1. BaTe₂ (C2/c, no. 15): HSE06 calculated E_g (direct) 1.08 eV
2. MoAlB MAB phase: r²SCAN energy released upon reaction with solid Fe 0.11 eV per atom, first-step mass gain due to Fe uptake 146.1 %
3. ordered La₂Mg₀.₅Zn₂.₅ (P4/m, no. 83): PBE calculated E_g 0.0 eV
4. Cu₃PS₄ (P6₃mc, no. 186): r2SCAN+rVV10 V/N 17 Å³/atom; vs observed: Cu3PS4 (Pmn21): volume 17.52 Å³/atom (diffraction)
5. Al₃V(OH)₁₂ (P1, no. 1): r²SCAN volumetric mass density 2.86 g/cm3, energy relative to competing phases 31 meV atom⁻¹, E_coh per atom 4.56 eV per atom
6. Si₂O(SO₄)₃ (Ia3̄, no. 206): r²SCAN ΔH_f -1.8 eV per atom
7. Ni3Ga (Pm-3m): LDA V/N 11 Å³/atom
8. (ClO₂)SbF₆ (P2/c, no. 13): r2SCAN+rVV10 magnetization M 0.0 μ_B/atom
9. LuMg₂NbN₄ (C2/c, no. 15): r²SCAN volumetric mass density 6.86 g/cm3, energy relative to competing phases 58 meV atom⁻¹, E_coh per atom 5.56 eV per atom
10. B₂O₃ (I2₁3, no. 199): PBE magnetization M 0.0 μ_B/atom
11. MoGaSb (P4/nmm, no. 129): r²SCAN bulk modulus K 149 GPa
12. CuNb₄C₂S₄ (P3m1, no. 156): r2SCAN+rVV10 E_exfol 25.3 meV/Å^2, isolated-layer ionization energy IE (work function if metallic) 5.90 eV, 2D magnetization M_2D of a freestanding layer 0 μB per nm², calculated E_g(monolayer) − E_g(bulk) 0.00 eV, ΔE_vac across an isolated layer 0.01 eV